Calculated properties

- NASICON-type sodium zirconium arsenate: r2SCAN volume 15.7 Å³/atom; vs experimental value: volume = 15.52 Å³/atom (diffraction)
- rhombohedral Au6Cu32La18Ba2Rb (R-3m): r2SCAN volume 23.2 Å³/atom
- orthorhombic copper(II) nitrate (Cu(NO3)2) (Fdd2): r²SCAN+U+rVV10 volume 13.9 Å³/atom; vs experimental value: Cu(NO3)2 (Pmn21): volume = 12.92 Å³/atom (diffraction)
- hexagonal magnesium sulfide (MgS) (P63/mmc): HSE06 volume 21.1 Å³/atom; vs experimental value: MgS (Fm-3m): volume = 17.61 Å³/atom (diffraction)
- monoclinic Zn8Pt3Ta19 (Cm): r2SCAN volume 16.4 Å³/atom
- cubic SnPbPt6 (Fm-3m): r2SCAN volume 16.7 Å³/atom
- orthorhombic Zr2Si3As (Cmcm): r2SCAN volume 17.5 Å³/atom
- InGaAs2 (Pmn21): r²SCAN+rVV10 volume 25.2 Å³/atom